Computed values

Calculations on a sheet of PbTe with optB88-vdW yield a CBM depth below vacuum of 3.5 eV.

Calculations on CuAu-ordered GaAs0.5Sb0.5 (P-4m2) with vdW-DF-cx (remark: doubtful) yield an isotropic shear modulus μ (Hill approximation) of 31.18 GPa, an aggregate Young's modulus Y (VRH) of 78.71 GPa, an elastic tensor component C11 of 99.91 GPa, an elastic tensor component C12 of 26.03 GPa, an elastic tensor component C13 of 39.46 GPa and an elastic tensor component C33 of 86.51 GPa.

Calculations on orthorhombic SiS2 (Ibam) (+2.4% biaxial strain in the (001) plane) with SevenNet-0+D3(BJ) (machine-learned potential) yield a V/N of 25 Å³/atom. As measured, unstrained SiS2 (Ibam) has a volume of 24.96 Å³/atom (diffraction).

Calculations on BiAu (P4/mmm) with SevenNet-l3i5 (machine-learned potential) yield a V/N of 24 Å³/atom.

Calculations on Na2TaNbO6 (Pmm2) (at 12 GPa) with HSE06@PBE yield a calculated minimum vertical band gap of 4.141 eV.

Calculations on In8Cr4Pr (I4/mmm) with PBE yield a V/N of 22 Å³/atom.

With r2SCAN+D3(BJ), we obtain for PbSiC2 (P3m1) (P3m1 ordering, 38% unlike pairs) (remark: doubtful: it includes the strain energy of another functional's geometry) an energy per atom referenced to the P63mc atomic arrangement of 15.84 meV per atom.

With PBE, we obtain for AuIn2Sb2 (P-3m1) (at 1 GPa) a shortest center-to-vertex distance in the Au coordination polyhedron of 2.848 Å and a distance from Au to its farthest first-shell neighbor of 2.867 Å.